Calculated properties

GGA-PBEsol gives Si3P4 in P31c, No. 159 an incompressibility of 65 GPa.
PBE+D3(BJ) predicts that GaAl6As7 in R3m, No. 160 has a computed energy gap of 1.21 eV.
MACE-MPA-0 (machine-learned potential) gives AlMoPt2 in Pmm2, No. 25 a lowest zone-centre optic mode frequency (negative when imaginary) of 56.38 cm^-1.
GGA-PBEsol predicts that Cd4ZnHgTe6 in Pm, No. 6 (uniaxially strained by +1.5% along [010]) has a computed min. direct gap of 0.347 eV.
GGA-PBE predicts that CuAu-type In0.5Ga0.5P has a volume per atom of 23.6 A^3/atom.
rSCAN gives an atomically thin sheet of In2Te3 a N(E) within ~0.2 eV of E_F of 0.289 states/eV per atom.
GGA-PBEsol gives ordered Ge0.75Si0.25O2 in C2/m, No. 12 a volume per atom of 9.0 A^3/atom.
PW91 predicts that Sr3Hg in Fm-3m, No. 225 has a N(E) within ~0.2 eV of E_F of 0.804 states/eV per atom and an average Fermi velocity of 3.356 10⁵ m/s.
GGA-PBEsol predicts that GaH2F in P4/mmm, No. 123 has a lowest zone-centre optic mode frequency (negative when imaginary) of 98.89 cm^-1.
LAK predicts that ZrTa2C3 in P-3m1, No. 164 (ε_biax = +3.6% in the (0001) plane) has a N(E) within ~0.4 eV of E_F of 0.259 states/eV per atom.
GGA-PBEsol gives ordered AlP0.5Sb0.5 in R3m, No. 160 (at 4 GPa) a volume per atom of 23.2 A^3/atom.
GGA-PBEsol gives LiNbO3-type ZnGeO3 an average electron effective mass of 0.22 mₑ.
GGA-PBEsol predicts that c-Na3SbS4 (shear strain of +2.25% between the [001] and [110] directions) has an E_strain of 0.104 meV per atom and a shear stress of 0.060 GPa.
GGA-PBE predicts that BeCd2HgTe4 in Pm, No. 6 has a lowest zone-centre optic mode frequency (negative when imaginary) of 25.90 cm^-1.
In experiments on Ni3Fe (Pm-3m), the ordered moment is 3 μB (for Fe, ordered alloy, approximate value, neutron scattering). r2SCAN meta-GGA gives Ni3Fe in Fm-3m, No. 225 an average Fermi velocity of 2.677 10⁵ m/s and a largest local spin magnetic moment μ_spin of 3.072 Bohr magnetons.
When unstrained IrO2 (P42/mnm) is measured, the volume is 10.68 Å³/atom (diffraction). PET-MAD-S 1.6 (machine-learned potential) predicts that rutile-type IrO2 (ε_biax = -1% in the (110) plane) has a volume per atom of 10.5 A^3/atom.